Within DFT-r2SCAN, HfNbSi (Ima2) is found to have a V/N of 17.3 Å3/atom.

ScTaO4 (I41/amd) was studied in DFT-PBEsol, where its V/N equals 13.0 Å3/atom.

Within PET-OMAD-S (machine-learned potential), Mg₂AgGaTe₄ (I4̄2m) (+4.5% uniaxial strain parallel to [001]) is found to have a V/N of 32.0 Å3/atom.

α-N (Pa3̄) (external pressure of 2 GPa) was studied in r2SCAN+D4, where its V/N equals 16.5 Å3/atom.

Experimentally, ScSe (Fm-3m) has a volume of 20.09 Å³/atom (diffraction). Within DFT-r2SCAN, rock-salt ScSe is found to have a V/N of 20.4 Å3/atom.

PbMgS2 (R-3m) was studied in DFT-r2SCAN, where its V/N equals 22.0 Å3/atom.

Within DFT-PBEsol, TaCuGaAl (Pmmm) is found to have a V/N of 14.4 Å3/atom.

PbAs₂Te₄ (R3̄m) was studied in optB88-vdW, where its V/N equals 31.6 Å3/atom.